DFT results

r2SCAN+U gives Bi₂CoO₂F₄ (space group P-1, #2) a largest atom-resolved magnetic moment of 2.62 μB, a magnetization of 0.00 T and a ferromagnetic stabilization energy relative to the lowest competing magnetic order of -19 meV per magnetic atom. As measured, Bi2CoO2F4 (n = 1 Aurivillius, orthorhombic P21ab, Pca21) has an ordered moment of 2.5 μB (for Co, 5 K, neutron powder diffraction).
DFT-PBE predicts that UHfTa₂C₄ (space group P6₃/mmc, #194) has a net magnetization of 0.1 μB/atom.
r2SCAN+D4 gives Hg₃AlCl₄ (space group P-1, #2) a calculated energy band gap of 0.9 eV.
DFT-PBE predicts that Lu₂Pd₄ZnSn (space group I4₁/amd, #141) has a calculated energy band gap of 0.0 eV.
DFT-r2SCAN predicts that NaCu₄Se₄ (space group P6₃/mmc, #194) has a calculated energy band gap of 0.0 eV.
DFT-r2SCAN gives filled skutterudite LaFe₄Sb₁₂ a cell volume per atom of 23 Å³/atom.
DFT-r2SCAN gives MnMo2O7 (space group P-6m2) a formation energy of -2.0 eV atom⁻¹.
r2SCAN+rVV10 gives C₃Bi (space group R-3m, #166) a formation energy of 0.0 eV atom⁻¹.
DFT-r2SCAN gives Sr₂CaReO₆ (space group P2₁/c, #14) (remark: the magnetic order is undecided) a largest atom-resolved magnetic moment of 0.43 μB, a magnetization of 0.08 T, an absolute DOS spin polarization at EF of 100 % and a ferromagnetic stabilization energy relative to the lowest competing magnetic order of 2 meV per magnetic atom.
DFT-r2SCAN gives potassium nonachloroditungstate(III) (K₃W₂Cl₉) (space group P6₃/m, #176) a cell volume per atom of 26 Å³/atom. When it is measured, the volume is 25.86 Å³/atom (diffraction).
DFT-PBE gives TiTa₃Nb₂Sn₂ (space group Pmm2, #25) a mass density of 11.26 g/cm³, an energy of cohesion of 6.37 eV atom⁻¹ and a density of states at the Fermi energy of 1.24 per eV per atom.
DFT-r2SCAN predicts that Na₂OsTaO₆ (space group P2₁/c, #14) has a net magnetization of 0.0 μB/atom.